Calculated properties

Q: What does GGA-PBEsol give for CaRuCu₂ [#160]?
A: The lowest optical phonon at the zone centre (negative if imaginary) is 87.12 cm⁻¹.

Q: What does HSE give for Ba₂Ag₂SeTeF₂ [#99] (-1.5% isotropic strain within the (100) plane)?
A: The calculated band gap is 2.19 eV.

Q: What does GGA-PBEsol give for InLaCuGa2 [I-4m2]?
A: The bulk modulus is 83 GPa.

Task: estimate the GGA-PBEsol result for Cu₂In₂SeSTe₂ [#5].
Answer: bulk modulus 59 GPa

Q: What does PET-MAD-S 1.6+D3(BJ) (machine-learned potential) give for NO2 [Im-3] (remark: without LO-TO splitting)?
A: The highest zone-center phonon frequency is 1783 cm⁻¹.
In the lab, it shows a highest zone-centre phonon of 1724 cm⁻¹ (Raman).

Task: estimate the HSE result for ScAlN2 [Cmmm].
Answer: calculated band gap 2.01 eV

Task: estimate the OFR2 result for Ta₂GeC [#194].
Answer: formation energy -0.55 eV per atom

Task: estimate the HSE result for Pb4Se2STe [Cm] (-1% uniaxial strain along [001]).
Answer: calculated smallest direct gap 0.918 eV

Q: What does HSE give for MgMo2O4 [Fd-3m] (at 9 GPa)?
A: The calculated band gap is 0.00 eV.

Task: estimate the SevenNet-l3i5 (machine-learned potential) result for Sr₂Cu₂SSeF₂ [#99].
Answer: formation energy -2.07 eV per atom

Q: What does vdW-DF-cx give for LaYO2BrI [Imm2]?
A: The formation energy is -3.22 eV per atom.

Q: What does PBEsol on HSE06 bands + spin-orbit coupling give for silicon phosphide [#160]?
A: The hole mobility at 300 K (in the basal plane) is 141.0 cm²/(V s), the hole mobility at 300 K (along c) is 640.6 cm²/(V s), the hole mobility at 300 K (along the stress) is 141.0 cm²/(V s) and the hole mobility at 300 K (across the stress, on average) is 390.8 cm²/(V s).

Q: What does PET-MAD-S 1.6 (machine-learned potential) give for Rb₂PbCd₂Te₄ [#12]?
A: The volume is 37.3 Å³ per atom.

Q: What does HSE give for Rh₂CuTi₃ [#65] (remark: without LO-TO splitting)?
A: The highest zone-center phonon frequency is 277 cm⁻¹.

Q: What does SOGGA11-X give for cobalt(III) bromide [#12]?
A: The calculated band gap is 4.40 eV.

Task: estimate the LDA result for CrCl3 [R-3c].
Answer: net magnetic moment 0.00 μB per atom
In the lab, CrCl3 (rhombohedral low-temperature phase, R-3) shows a saturation moment per atom of 0.75 μB (in a saturating field, 2 K, magnetization).

Q: What does r²SCAN+rVV10 give for Sn₃ZnO₄ [#38] (remark: without LO-TO splitting)?
A: The highest zone-center phonon frequency is 532 cm⁻¹.

Q: What does MS-B86bl give for cubic vanadium carbide?
A: The density of states within about 0.4 eV of the Fermi level is 0.545 states/eV per atom.

Task: estimate the GGA-PBEsol result for La2SbTe [R3m] (remark: without LO-TO splitting).
Answer: highest zone-center phonon frequency 152 cm⁻¹

Task: estimate the HSE result for ScInN [#166].
Answer: volume 19.9 Å³ per atom

Q: What does MACE-MPA-0+D3(BJ) (machine-learned potential) give for barium disulfide [#71] ((010) plane strained biaxially by +3.6%, remaining dimensions unchanged)?
A: The energy relative to the unstrained cell is 17.63 meV/atom and the mean in-plane stress, positive in tension is 2.421 GPa.

Task: estimate the MACE-MPA-0 (machine-learned potential) result for Co₅Ir [#12].
Answer: shear modulus (Hill average) 117.7 GPa, Young's modulus (Hill average) 299.4 GPa, Poisson's ratio (Hill average) 0.272, longitudinal speed of sound in a polycrystal 5.719 km/s, transverse speed of sound in a polycrystal 3.199 km/s and elastic Debye temperature 466.7 K

Task: estimate the HSE result for Na₂InAlSe₄ [#82].
Answer: lowest optical phonon at the zone centre (negative if imaginary) 56.42 cm⁻¹

Task: estimate the PET-MAD-S 1.6 (machine-learned potential) result for Sr2SnGaSi [Pm].
Answer: bulk modulus 42 GPa